Simulation summary

[r2SCAN+U] KBe2MoF8 (R-3, #148): electron density of states mass = 26 m_e, effective density of conduction states at 300 K = 3.3e+21 per cm³, distance to the next conduction band of its spin = 0.00 eV, distance to the conduction bottom of the other spin = 0.16 eV, hole mass = 33 m_e, hole density of states mass = 11 m_e
[r2SCAN+U] VSiO3 (C2/c, #15): electron density of states mass = 0.46 m_e, effective density of conduction states at 300 K = 7.9e+18 per cm³, distance to the next conduction band of its spin = 0.54 eV, hole density of states mass = 29 m_e, effective density of valence states at 300 K = 4e+21 per cm³, distance to the next valence band of its spin = 0.04 eV
[r2SCAN+rVV10] (XeF2)(IF5) (I4/m): electron density of states mass = 7.1 m_e, effective density of conduction states at 300 K = 4.8e+20 per cm³, distance to the next conduction band = 0.30 eV, hole mass = 3.1 m_e, hole density of states mass = 2.8 m_e, effective density of valence states at 300 K = 1.2e+20 per cm³
[r2SCAN] Mg2BiH (Pnma, #62): electron density of states mass = 0.40 m_e, effective density of conduction states at 300 K = 6.4e+18 per cm³, distance to the next conduction band = 0.27 eV, hole mass = 0.30 m_e, hole density of states mass = 0.59 m_e, effective density of valence states at 300 K = 1.1e+19 per cm³
[r2SCAN] Ti(PO4)F (C2/c): electron density of states mass = 4.5 m_e, effective density of conduction states at 300 K = 2.4e+20 per cm³, distance to the next conduction band = 0.14 eV, hole mass = 5.0 m_e, hole density of states mass = 6.8 m_e, effective density of valence states at 300 K = 4.4e+20 per cm³
[r2SCAN] CaCuGe2O6 (C2/c, #15): electron density of states mass = 5.8 m_e, effective density of conduction states at 300 K = 3.5e+20 per cm³, distance to the next conduction band of its spin = 1.15 eV, hole mass = 4.0 m_e, hole density of states mass = 4.2 m_e, effective density of valence states at 300 K = 2.2e+20 per cm³
[r2SCAN] PaSiO4F (C2/m, #12): electron density of states mass = 30 m_e, effective density of conduction states at 300 K = 4e+21 per cm³, distance to the next conduction band = 0.05 eV, hole mass = 2.3 m_e, hole density of states mass = 3.1 m_e, effective density of valence states at 300 K = 1.4e+20 per cm³
[r2SCAN+rVV10] HgTcO4Cl (C2/m, #12): electron density of states mass = 5.6 m_e, effective density of conduction states at 300 K = 3.4e+20 per cm³, distance to the next conduction band = 0.26 eV, hole mass = 3.4 m_e, hole density of states mass = 6.9 m_e, effective density of valence states at 300 K = 4.6e+20 per cm³
[r2SCAN+rVV10] Cs3SrCd2Cl9 (P-3m1, #164): electron density of states mass = 0.39 m_e, effective density of conduction states at 300 K = 6.2e+18 per cm³, distance to the next conduction band = 2.41 eV, hole mass = 1.4 m_e, hole density of states mass = 6.7 m_e, effective density of valence states at 300 K = 4.4e+20 per cm³
[r2SCAN+rVV10] 2H-molybdenum(IV) selenide (P6_3/mmc, #194): electron density of states mass = 2.0 m_e, effective density of conduction states at 300 K = 7.2e+19 per cm³, distance to the next conduction band = 0.50 eV, hole mass = 0.93 m_e, hole density of states mass = 0.92 m_e, effective density of valence states at 300 K = 2.2e+19 per cm³ [lab value: MoSe2 (P63/mmc): hole mass = 0.6 m_e (monolayer, 80 K, micro-ARPES)]
[r2SCAN] RbNbTeO6 (Imma): electron density of states mass = 1.0 m_e, effective density of conduction states at 300 K = 2.7e+19 per cm³, distance to the next conduction band = 0.89 eV, hole mass = 2.5 m_e, hole density of states mass = 5.9 m_e, effective density of valence states at 300 K = 3.6e+20 per cm³
[r2SCAN+U] Li2W(PO4)2 (P2_1/c, #14): electron density of states mass = 4.2 m_e, effective density of conduction states at 300 K = 2.2e+20 per cm³, distance to the next conduction band of its spin = 0.05 eV, distance to the conduction bottom of the other spin = 0.99 eV, hole mass = 5.1 m_e, hole density of states mass = 3.9 m_e